Computed values

SevenNet-0 (machine-learned potential) gives NaHgAs in P4/nmm (remark: doubtful: it relaxed to a cell whose proportions differ from the given one's by over 8%) a cell volume per atom of 26.0 Å³ per atom.
PET-OMAD-S (machine-learned potential) gives AgLiO in P4/mmm (P = 2.5 GPa) a cell volume per atom of 11.3 Å³ per atom.
PET-OMAD-S (machine-learned potential) gives Hf3Nb5C2N6 in Amm2 ((001) biaxial strain, ε = +2%) a cell volume per atom of 11.3 Å³ per atom.
Tersoff (force field) gives GeSi5 in P3m1 a cell volume per atom of 20.4 Å³ per atom.
rigid-ion Morse (force field) gives ScAlO3 in R32 (-0.75% biaxial strain in the (10-10) plane) a cell volume per atom of 10.0 Å³ per atom. Experiment gives unstrained ScAlO3 (Pnma) a volume of 9.30 Å³/atom (283 K, diffraction).
AM05 predicts that K2WCl6 in Fm-3m (at 1 GPa) has a cell volume per atom of 25.0 Å³ per atom.
PBE+D3(BJ) gives CsCl-type LiHg in Pm-3m a cell volume per atom of 17.1 Å³ per atom. In experiments on it, the volume is 17.76 Å³/atom (diffraction).
TPSS predicts that MgPtAgGa in F-43m (P = 4 GPa) has a cell volume per atom of 15.7 Å³ per atom.
PBEsol gives ilmenite-type zinc metatitanate in R-3 ((11-20) biaxial strain, ε = -2.4%) a cell volume per atom of 10.0 Å³ per atom.
PBE predicts that ordered Cd0.5Zn0.5Se in P-4m2 has a cell volume per atom of 26.4 Å³ per atom.
PBE+D3(BJ) gives CaMg3H8 in Immm a cell volume per atom of 11.1 Å³ per atom.
PBEsol predicts that ordered Mg0.25Zn0.75S in P3m1 (-3.6% uniaxial strain parallel to [0001]) has a cell volume per atom of 19.7 Å³ per atom.
PBE predicts that BiLuO3 in P3m1 has a cell volume per atom of 14.3 Å³ per atom.
revTPSS predicts that SrPbTi2O6 in P4/mmm (+0.75% biaxial strain in the (001) plane) has a cell volume per atom of 12.4 Å³ per atom.
PBEsol gives In4AlSb5 in Imm2 (at 2 GPa) a cell volume per atom of 32.2 Å³ per atom.
PBEsol predicts that half-Heusler TiRuSb has a cell volume per atom of 18.8 Å³ per atom.